Compound & Space group & System & lab value & Functional & Remark & Result \\
\hline
Hf$_4$ON & Cmmm, orthorhombic & - & - & hybrid DFT (HSE06) & - & computed band-gap energy 0.00 eV \\
Sc$_6$AlFeO$_2$ & Fm$\bar{3}$m, cubic & - & - & DFT (PBEsol) & - & Voigt-Reuss-Hill Poisson ratio ν$_{VRH}$ 0.231; longitudinal sound velocity v$_l$ (polycrystalline) 7.255 km/s; transverse wave speed c$_T$ in a polycrystalline solid 4.293 km/s; Debye temperature (elastic) 560.2 K \\
BaSrPdAg & Amm2, orthorhombic & biaxially strained by -2% in the (001) plane & - & PET-OMat-S (machine-learned potential) & - & volume 31.4 Å³/atom \\
3R-niobium diselenide & R3m, rhombohedral & biaxially strained by +1% in the (0001) plane & unstrained NbSe2 (R3m): volume 21.62 Å³/atom (diffraction) & rVV10 & - & volume 23.1 Å³/atom \\
La2InCuSi2 & P-6m2 & - & - & vdW-DF-cx & - & density of states within about 0.2 eV of the Fermi energy 0.710 states/eV per atom \\
Ta$_3$TiRh$_4$ & I4/mmm, tetragonal & - & - & DFT (r2SCAN) & without LO-TO splitting & highest-frequency Γ mode without LO–TO splitting 255 1/cm \\
Hg$_8$SSe$_7$ & P3m1, trigonal & - & - & Stillinger-Weber (force field) & without LO-TO splitting & highest-frequency Γ mode without LO–TO splitting 334 1/cm \\
HfRuCoAl & F$\bar{4}$3m, cubic & - & - & hybrid DFT (HSE06) & - & compression modulus 206 GPa \\
tetragonal YC2 & I4/mmm & - & - & HSE03 & - & minimum optical phonon frequency ω$_{min}$ at the Γ point (imaginary modes negative) 331.0 1/cm \\
BaLaCu$_2$Zn$_2$ & P$\bar{3}$m1, trigonal & - & - & PET-OMAD-S (machine-learned potential) & doubtful: it relaxed to a cell whose proportions differ from the given one's by over 8% & elastic stiffness c44 9.84 GPa; Voigt-Reuss-Hill Poisson ratio ν$_{VRH}$ 0.366; longitudinal sound velocity v$_l$ (polycrystalline) 3.104 km/s; transverse wave speed c$_T$ in a polycrystalline solid 1.428 km/s; Debye temperature (elastic) 168.7 K \\
InCu$_3$O$_2$ & P2, monoclinic & - & - & DFT (PBEsol) & without LO-TO splitting & highest-frequency Γ mode without LO–TO splitting 658 1/cm \\
PbCd$_2$ZnSe$_4$ & Pm, monoclinic & biaxially strained by -1.2% in the (001) plane & - & hybrid DFT (HSE06) & - & volume 28.5 Å³/atom \\
Si$_2$MoWO$_{10}$ & P$\bar{1}$, triclinic & - & - & DFT (r2SCAN) & - & formation energy from the elements -2.46 eV atom⁻¹ \\
BeHg$_3$TeS$_3$ & R3m, rhombohedral & - & - & GW (G0W0@r2SCAN) & - & computed band-gap energy 1.19 eV \\
wurtzite boron arsenide & P6$_3$mc, hexagonal & biaxially strained by +1% in the (10$\bar{1}$0) plane & unstrained BAs (F-43m): band gap 1.8 eV (approximate value) & BEEF-vdW & - & computed band-gap energy 1.16 eV \\
Pt$_4$VMnNb$_2$ & Cmmm & - & - & AM05 & - & net spin moment 0.29 μ_B/atom \\
Cr$_7$Al$_2$ & P$\bar{3}$m1, trigonal & - & - & DFT (PBEsol) & - & compression modulus 226 GPa \\
chalcopyrite copper aluminum ditelluride & - & biaxially strained by +1.5% in the (100) plane & - & hybrid DFT (HSE06) & without LO-TO splitting & highest-frequency Γ mode without LO–TO splitting 322 1/cm \\
CrTiSi3C5 & P3m1 & +1% biaxial strain in the (0001) plane, other dimensions held & - & PBEsol+DMFT & - & max. long-lived d moment (PM state) 1.858 μ_B; largest instantaneous d-shell magnetic moment 2.454 μ_B \\
Pt$_2$SiGe & Pmc2$_1$, orthorhombic & - & - & r2SCAN+SOC & - & formation energy from the elements -0.53 eV atom⁻¹ \\
KSrRhF$_6$ & P312, trigonal & biaxially strained by +1.5% in the (11$\bar{2}$0) plane & - & r2SCAN+D3(BJ)-ATM & - & volume 16.6 Å³/atom \\
B$_7$NP$_6$ & I$\bar{4}$m2, tetragonal & - & - & PET-OMat-S (machine-learned potential) & without LO-TO splitting & highest-frequency Γ mode without LO–TO splitting 867 1/cm \\
Mg$_5$NiO$_6$ & C2/m, monoclinic & - & - & PBEsol+SOC & - & largest local spin magnetic moment μ$_{spin}$ 1.521 μ_B; largest single-atom μ$_{orb}$ (magnitude) 0.132 μ_B \\
WC-type molybdenum mononitride & P$\bar{6}$m2, hexagonal & - & MoN (P63mc): shear modulus 190 GPa (ultrasonic sound velocities) & PET-OMAD-S (machine-learned potential) & - & Hill-averaged shear modulus G$_H$ 120.4 GPa; Hill Young's modulus E$_H$ 321.8 GPa; elastic stiffness c11 484.9 GPa; elastic stiffness c12 194.9 GPa; elastic stiffness c13 259.8 GPa; elastic stiffness c33 565.7 GPa \\
MgCuGa & P-62m & on the lattice of MgCuAl & - & HSEsol+SOC & - & density of states within about 0.2 eV of the Fermi energy 0.254 states/eV per atom \\
La$_3$Tl$_2$Ga & P$\bar{3}$m1, trigonal & - & - & hybrid DFT (HSE06) & - & computed band-gap energy 0.00 eV \\
Cu$_3$Zn & P4/mmm, tetragonal & - & - & DFT (r2SCAN) & - & room-temperature resistivity 3.0 μΩ-cm \\
LuSc$_3$S$_4$F$_4$ & I4mm, tetragonal & - & - & SevenNet-0+D3(BJ) (machine-learned potential) & - & formation energy from the elements -2.91 eV atom⁻¹ \\
FeBe$_3$ & P4/mmm, tetragonal & +1.6% uniaxial strain parallel to [110] & - & DFT (PBEsol) & not the ground state & density of states within about 0.4 eV of the Fermi energy 0.540 states/eV per atom; max. Γ phonon freq. (computed cell) 598.0 1/cm; largest local spin magnetic moment μ$_{spin}$ 1.065 μ_B; energy difference ΔE with respect to the unstrained lattice 1.795 meV atom⁻¹; axial stress under uniaxial loading (tensile positive) 3.680 GPa \\
Mg$_2$BeTe$_3$ & Cc, monoclinic & - & - & DFT (r2SCAN) & - & minimum optical phonon frequency ω$_{min}$ at the Γ point (imaginary modes negative) 49.82 1/cm \\
NaLiV$_2$S$_4$ & P$\bar{3}$m1, trigonal & - & - & DFT (r2SCAN) & - & effective mass of electrons 0.89 m0 \\
PdCo$_8$ & I4/mmm, tetragonal & - & - & DFT (PBEsol) & without LO-TO splitting & highest-frequency Γ mode without LO–TO splitting 290 1/cm \\